At the MACE-MPA-0 (machine-learned potential) level, In4GaP5 in Imm2 (-1.2% [001] uniaxial strain) shows an atomic volume of 25.4 Å³ per atom.
According to GFN1-xTB (tight binding), In2Ga3AlN6 in Cm has an atomic volume of 14.1 Å³ per atom.
Experimentally, KF (Fm-3m) at ambient pressure has a volume of 19.11 Å³/atom (diffraction). At the PBEsol level, potassium fluoride in Fm-3m (under an applied pressure of 7.5 GPa) shows an atomic volume of 16.0 Å³ per atom.
According to PET-MAD-S 1.6 (machine-learned potential), RuAs4 in P2_1/c (-1% (100) biaxial strain) has an atomic volume of 18.7 Å³ per atom.
At the PBE level, Ga2AlP3 in P3m1 shows an atomic volume of 20.9 Å³ per atom.
At the r2SCAN level, In3GaTe4 in I422 (under an applied pressure of 0.5 GPa) shows an atomic volume of 31.5 Å³ per atom.
According to PET-OMat-S (machine-learned potential), hafnium titanate in P2_1 has an atomic volume of 10.8 Å³ per atom.
In experiments on CdO (Fm-3m), the volume is 12.95 Å³/atom (diffraction). At the PBE level, rock-salt cadmium oxide shows an atomic volume of 13.7 Å³ per atom.
Experiment gives Mg2P2O7 (C2/m) a volume of 10.69 Å³/atom (diffraction). At the MACE-MPA-0+D3(BJ) (machine-learned potential) level, β-magnesium pyrophosphate shows an atomic volume of 10.7 Å³ per atom.
At the LDA level, Zn5S3Te2 in R3m (-1% [11-20] uniaxial strain) shows an atomic volume of 21.9 Å³ per atom.
At the PBEsol level, Ba2ZrSnO6 in P4/mmm shows an atomic volume of 14.4 Å³ per atom.
According to PET-OMAD-S+D3(BJ) (machine-learned potential), W4SSe7 in Pm (-1% (001) biaxial strain) has an atomic volume of 18.3 Å³ per atom.